Simulation summary

Formula; Space group; Case; Theory; Remark; Result; measured
orthorhombic Sc2S3; Fddd; (001) slab, 16.4 Å thin film; HSE06; -; electron affinity 3.9 eV; -
tetragonal BaGaAlTe4; P4/nbm; (100) slab, 4.2 Å thin film; PBEsol; -; surface energy 0.2 J/m2; -
monoclinic Tl2CuAsO4; P2_1; antimony-on-arsenic substitution, substitution level 1/4; r²SCAN; doubtful: two programs disagree under PBEsol; substitution energy 1.0 eV; -
rhombohedral Bi2Se2Te; R3m; sheet, layer number N = 1; r2SCAN+rVV10; doubtful; electron affinity 4.5 eV; -
Sn2S3Te; -; sheet; TM; -; electron affinity 5.2 eV; -
tetragonal CsRb2IrO4; I-4m2; neutral oxygen-site vacancy, calculated in a cell of 32 atoms; HISS; doubtful; "calculated widest gap near the Fermi level 0.716 eV; net spin moment of the cell 8 μB"; -
MoNiP; P-62m; -; PBEsol; -; energy of formation -0.7 eV/atom; -
tetragonal FeNi5P; P4/mmm; neutral antisite phosphorus on the nickel sublattice (11-fold site), calculated in a cell of 28 atoms; PBEsol+DMFT; -; "largest lasting moment of a d shell in the paramagnet 2.671 μB; largest instantaneous moment of a d shell 2.845 μB"; -
tetragonal ZrFe4Si2; P4_2/mnm; -; PBEsol; -; net moment 0.4 μB/atom; -
tetragonal VWGeSi3; P4mm; (110) slab, 9.0 Å thin film; LDA; -; density of states within about 0.2 eV of the Fermi level 0.705 states/eV per atom; -
Co2ZrGe2; I4/mmm; (100) surface, 7.5 Å film; HSE06; -; calculated band gap 0.0 eV; -
trigonal V2W6CN7; P3m1; -; LDA; doubtful: it includes the strain energy of another functional's geometry; energy of formation -1.0 eV/atom; -
monoclinic In4Al2NP5; Pm; silicon-on-aluminum substitution (site 2 of 2), substitution level 1/4; PBEsol; -; substitution energy 1.2 eV; -
YbMgSn; P31m; neutral Yb-on-Mg antisite, 27-atom cell, from the pure elements; HSE06; doubtful: it includes the strain energy of another functional's geometry; defect formation energy 0.5 eV; -
orthorhombic Ge8SiC; Imm2; antimony-on-silicon substitution, substitution level 1/5; HISS; -; density of states within about 0.4 eV of the Fermi level 0.098 states/eV per atom; -
hexagonal SrPdSb; P-6m2; (11-20) slab, 6.8 Å thin film; r2SCAN+D3(BJ)-ATM+SOC; doubtful: it includes the strain energy of another functional's geometry; surface energy 1.1 J/m2; -
α-Sn; -; rhodium on a lattice site, substitution level 1/32; r²SCAN; -; density of states within about 0.4 eV of the Fermi level 0.218 states/eV per atom; -
Pt8Al; -; (100) film, slab thickness ca. 8 Å, Miller indices {110} referred to the underlying cubic lattice; r²SCAN; -; work function 5.2 eV; -
Sr2ScPt4Zn3; C222; Al substituting for Zn (5-fold site), 1 in 9; PBEsol; doubtful: it relaxed to a cell whose proportions differ from the given one's by over 8%; substitution energy -0.9 eV; -
orthorhombic Rh4Pd; Immm; (001) slab, 13.5 Å thin film; PBEsol; -; work function 4.9 eV; -
monoclinic Bi2O2Se; C2/c; -; HSE06; -; energy of formation -0.8 eV/atom; Bi2O2Se (I4/mmm): formation enthalpy = -437.7 kJ/mol (298 K, temperature dependence of measured decomposition pressure)
RhNi5In3Sn3; Pmm2; neutral In vacancy (next to 3 In and 6 Ni), 24-atom cell, from the pure elements; PBEsol; -; defect formation energy 2.0 eV; -
tetragonal Ta8Au; I4/mmm; -; EAM (force field); -; volume 18 Å³/atom; -
trigonal IrCo3Ni2; P3m1; -; PBEsol+SOC; -; calculated band gap 0.0 eV; -
Ba2Ni3PdP8; P-4m2; -; PET-OMat-S (machine-learned potential); doubtful: the cell is unstable against strain in DFT; "shear modulus (Hill average) 39.21 GPa; Young's modulus (Hill average) 103.7 GPa; Poisson's ratio (Hill average) 0.322; longitudinal speed of sound in a polycrystal 5.364 km/s; transverse speed of sound in a polycrystal 2.750 km/s; elastic Debye temperature 347.3 K"; -
tetragonal BiSeO; I4/mmm; nitrogen-on-oxygen substitution, substitution level 1/10; PBEsol; doubtful; "net spin moment of the cell 0.496 μB; largest spin moment on one atom 0.042 μB"; -
ScHf3Pt2; Pmc21; -; HSE06; -; calculated band gap 0.0 eV; -
triclinic Ga4As3Sb; P1; tin-on-gallium substitution (site 8 of 8), substitution level 1/16; PBEsol+D3(BJ); -; calculated gap between filled and empty levels 0.000 eV; -
orthorhombic Y2Ni4ZnGe3; C222; copper-on-nickel substitution (site 2 of 3), substitution level 1/12; vdW-DF3-opt1; -; density of states within about 0.4 eV of the Fermi level 0.633 states/eV per atom; -
tetragonal BaMgBiH; P4/nmm; (101) slab, 8.4 Å thin film; r²SCAN; -; surface energy 0.6 J/m2; -
monoclinic GeCu2O4; C2/c; iron-on-copper substitution, substitution level 1/8; MN15; doubtful; calculated widest gap near the Fermi level 3.131 eV; -
La3B4; Immm; neutral B vacancy (site 1 of 2), 35-atom cell; HSE06; -; density of states within about 0.4 eV of the Fermi level 0.528 states/eV per atom; -